Computed values

Crystal; Symmetry; Case; Method; Remark; Result; lab value
trigonal ordered Sc0.125In0.375Al0.5N; P3m1, no. 156; substitutional Cd impurity at the Al site (Cd_{Al}) (site 2 of 4), 25% Cd doping; PBEsol+SOC; doubtful: the moment doesn't fit the electron count, so bands are partly filled on this k-mesh; "net spin moment of the cell 0.740 μB; largest spin moment on one atom 0.484 μB; largest orbital moment on one atom, in size 0.006 μB"; -
zinc metasilicate ilmenite; -; substitutional Ru impurity at the Si site (Ru_{Si}), 1 in every 8 substituted; r²SCAN; -; net spin moment of the cell 2 μB; -
trigonal ordered TaWS3.5Te0.5; P3m1, no. 156; neutral Te antisite on the S site (Te_{S}) (site 3 of 7), 36-atom host supercell, chemical potentials taken from the elemental phases; PET-OMAD-S (machine-learned potential); doubtful: it includes the strain energy of another functional's geometry; formation energy 1.1 eV; -
monoclinic Rh2CoSe6(110); C2/m, no. 12; film 14.3 angstroms in thickness; r²SCAN; -; density of states within about 0.2 eV of the Fermi level 0.413 states/eV per atom; -
trigonal Ti3VC2P2(11-20); P3m1, no. 156; film 7.8 angstroms in thickness; HSE06; doubtful: it includes the strain energy of another functional's geometry; surface energy 2.5 J/m2; -
Pt5Cu2Ga; Pbam; -; BEEF-vdW; doubtful: it includes the strain energy of another functional's geometry; formation energy -0.3 eV/atom; -
gallium antimonide; -; (100)-oriented film, approx. thickness 14 Å, Bi instead of the outermost Sb; PBEsol; -; density of states within about 0.2 eV of the Fermi level 0.444 states/eV per atom; -
orthorhombic ordered LaPd2Ga0.5Al1.5; C222, no. 21; neutral interstitial H atom (H_{i}), 30-atom host supercell, chemical potentials taken from the elemental phases; r²SCAN; -; formation energy -0.1 eV; -
Hf2S; P63/mmc; F substituting for S, 1 in 8; PBEsol; -; density of states within about 0.4 eV of the Fermi level 0.535 states/eV per atom; -
rock salt potassium hydride; -; neutral K vacancy (V_{K}), periodic cell with 32 atoms; r²SCAN; -; "calculated widest gap near the Fermi level 3.890 eV; calculated gap between filled and empty levels 0.000 eV"; -
tetragonal Sc4FeZn3(110); P4/mmm, no. 123; film 6.8 angstroms in thickness; r²SCAN; -; magnetic moment 0.0 μB/atom; -
tetragonal KCuO; I4/mmm, no. 139; -; r²SCAN; -; "lattice constant a 9.262 Å; lattice constant c 5.487 Å"; a = 9.35, c = 5.44 Å (diffraction)
tetragonal PdCr2Te4; I41/amd, no. 141; neutral Pd antisite on the Te site (Pd_{Te}), periodic cell with 28 atoms; mTASK; -; "density of states within about 0.4 eV of the Fermi level 0.486 states/eV per atom; spin polarisation near the Fermi level -15.99 %; net spin moment of the cell 25.21 μB; largest spin moment on one atom 3.765 μB"; -
monoclinic TiMo2S6; Cm, no. 8; 2D slab, number of layers: 2; LDA; -; density of states within about 0.2 eV of the Fermi level 0.313 states/eV per atom; -
tetragonal ordered In0.8Al0.2P0.2As0.8(100); I-4m2, no. 119; film 4.2 angstroms in thickness; r²SCAN; -; surface energy 0.5 J/m2; -
monoclinic NaCuMnSe2; Cm, no. 8; neutral Mn vacancy (V_{Mn}), 30-atom host supercell, chemical potentials taken from the elemental phases; r²SCAN; doubtful: it includes the strain energy of another functional's geometry; formation energy 1.7 eV; -